According to G₀W₀@r2SCAN, Ca$_5$(BO$_3$)$_3$F in Cm (geometry optimized with r2SCAN) has a calculated band gap of 7.32 eV.
At the r2SCAN+rVV10 level, NaInTe2 in I4/mcm shows a calculated band gap of 0.96 eV.
According to HSE06 hybrid DFT, K$_2$EuGeSe$_5$ in P2$_1$/c (cell and ions relaxed in r2SCAN+rVV10) has a calculated band gap of 1.66 eV. In the lab, K2EuGeSe5 (P21/c) shows a band gap of 1.84 eV (monoclinic).
According to B3LYP, orthorhombic zinc germanium nitride in Pna2$_1$ (geometry optimized with r2SCAN) has a calculated band gap of 3.64 eV. In experiments on ZnGeN2 (Pna21), the band gap is 3.2 eV (powder, diffuse reflectance at room temperature).